Simulation summary

compound	space group	functional	result	experiment
ScGa₂AlO₆	R3	SevenNet-0 (machine-learned potential)	isotropic shear modulus μ (Hill approximation) 82.92 GPa; isotropic Young's modulus in the Voigt–Reuss–Hill (VRH) scheme 218.3 GPa; C11 340.5 GPa; C12 163.6 GPa; C13 120.9 GPa; C33 303.6 GPa	-
wurtzite gallium monophosphide	P6₃mc	PBEsol	isotropic shear modulus μ (Hill approximation) 52.54 GPa; isotropic Young's modulus in the Voigt–Reuss–Hill (VRH) scheme 130.6 GPa; C11 161.8 GPa; C12 53.49 GPa; C13 35.56 GPa	GaP (F-43m): Young's modulus 140 GPa; GaP (zincblende, F-43m): shear modulus 58 GPa (isotropic polycrystal average)
TaNb₄N₅	C2/m	MACE-MPA-0 (machine-learned potential)	isotropic shear modulus μ (Hill approximation) 62.16 GPa; isotropic Young's modulus in the Voigt–Reuss–Hill (VRH) scheme 173.9 GPa; ν (Hill average) 0.399; longitudinal acoustic velocity (polycrystalline average) 6.319 km/s; vt (polycrystal) 2.588 km/s; θD from the mean sound velocity 390.5 K	-
Zr₂Co₂BiSb	R3m	PBE	isotropic shear modulus μ (Hill approximation) 70.14 GPa; isotropic Young's modulus in the Voigt–Reuss–Hill (VRH) scheme 177.7 GPa; C11 216.9 GPa; C12 77.33 GPa; C13 87.84 GPa	-
wurtzite cadmium(II) selenide	-	r2SCAN	isotropic shear modulus μ (Hill approximation) 14.85 GPa; isotropic Young's modulus in the Voigt–Reuss–Hill (VRH) scheme 40.68 GPa; C11 72.79 GPa; C12 44.67 GPa; C13 37.61 GPa	shear modulus 15.3 GPa, Young's modulus 42.17 GPa (polycrystal, 295 K, from pulse-echo speeds of sound), C11 74.1 GPa (hexagonal, single crystal, constant electric field), C12 45.16 GPa (hexagonal, single crystal, 298 K), C13 39.3 GPa (hexagonal, point group 6mm, single crystal)
cubic perovskite CsCaCl3	Pm-3m	SCAN	isotropic shear modulus μ (Hill approximation) 16.66 GPa; isotropic Young's modulus in the Voigt–Reuss–Hill (VRH) scheme 42.02 GPa; C11 64.46 GPa; C12 11.77 GPa; C44 12.15 GPa	-
PtPd2NiSi4	Pm	MACE-MPA-0 (machine-learned potential)	isotropic shear modulus μ (Hill approximation) 65.40 GPa; isotropic Young's modulus in the Voigt–Reuss–Hill (VRH) scheme 172.1 GPa; ν (Hill average) 0.315; longitudinal acoustic velocity (polycrystalline average) 5.361 km/s; vt (polycrystal) 2.783 km/s; θD from the mean sound velocity 382.7 K	-
cubic perovskite caesium lead bromide	-	PBEsol	isotropic shear modulus μ (Hill approximation) 8.63 GPa; isotropic Young's modulus in the Voigt–Reuss–Hill (VRH) scheme 22.83 GPa; C11 51.79 GPa; C12 6.41 GPa; C44 3.90 GPa	C44 2.45 GPa (at 420 K, by inelastic neutron scattering, on a single crystal); CsPbBr3 (Pnma): Young's modulus 15.8 GPa